Simulation summary

formula	symmetry	case	measured	method	result
VPt2S6	P-3m1	-	-	r²SCAN+D3(BJ)	lattice constant a 3.482 Å; lattice parameter c 15.71 Å; volumetric mass density 6.378 g/cc; mean nearest-neighbour distance 2.384 Å
C3H9In	P42/n	at 1.5 GPa	C3H9In (P42/n) at ambient pressure: a = 13.045, c = 6.278 Å (100 K, diffraction)	rVV10	lattice constant a 12.50 Å; lattice parameter c 5.943 Å; volumetric mass density 2.287 g/cc; mean nearest-neighbour distance 1.179 Å; shortest H–neighbor distance in the first coordination shell 1.092 Å; distance from H to its farthest first-shell neighbor 1.098 Å